DFT results

2H-CSi, (10-10)-plane biaxial strain: -0.75% by GFN1-xTB (tight binding) (remark: without LO-TO splitting) -> ω_max(Γ) 730 cm^-1; vs measured: unstrained CSi (3C (zinc blende), F-43m): highest zone-centre phonon 797.5 cm⁻¹ (292 K, FTIR reflectance)
MoN2V (Imm2) by r2SCAN meta-GGA -> bulk modulus 365 GPa
L21 Cu2InY by DFT (PBEsol) -> bulk modulus 98 GPa
defect chalcopyrite Al2HgSe4 by DFT-LDA -> elastic stiffness c33 59.22 GPa, elastic stiffness c44 32.12 GPa, Poisson's ratio (Hill) 0.275, polycrystalline longitudinal sound velocity 3.552 km/s, speed of sound (shear waves, polycrystal) 1.981 km/s, Debye temperature derived from elastic moduli 226.2 K
C (Fd-3m), at 16 GPa by DFT (PBE) -> calculated energy gap 4.26 eV; vs measured: C (diamond, Fd-3m) at ambient pressure: band gap 5.4 eV (0 K)
rock-salt PbS by WC -> calculated energy gap 0.19 eV; vs measured: band gap 0.41 eV (cubic, 298 K)
rhombohedral Al4C3 (R-3m), +1.5% uniaxial strain along [0001] by DFT (PBEsol) (remark: without LO-TO splitting) -> ω_max(Γ) 826 cm^-1; vs measured: Al4C3 (R-3m): highest zone-centre phonon 864 cm⁻¹ (the highest of six Raman-active modes, at room temperature, by Raman spectroscopy, on a powder)
CN2NbW2 (P-6m2) by DFT (PBE) -> density of states within about 0.2 eV of the Fermi energy 0.306 states/eV per atom
Na2MoO4 (Fd-3m) by DFT (PBEsol) (remark: without LO-TO splitting) -> ω_max(Γ) 891 cm^-1; vs measured: highest zone-centre phonon 888 cm⁻¹ (cubic spinel, powder, 300 K, Raman spectroscopy)
Al3P2N (P3m1) by PET-OMAD-S (machine-learned potential) -> cell volume per atom 16.8 Å³/atom
Ga (Cmce), under uniaxial strain of -0.5% in the [100] direction by revPBE+D3(BJ) -> density of states within about 0.2 eV of the Fermi energy 0.195 states/eV per atom, mean Fermi velocity ⟨vF⟩ 8.008 10⁵ m/s, energy relative to the unstrained structure -0.023 meV/atom, uniaxial normal stress (compression negative) -0.126 GPa
Ge2TaTi (R-3m) by DFT (PBE) -> formation enthalpy -0.22 eV atom⁻¹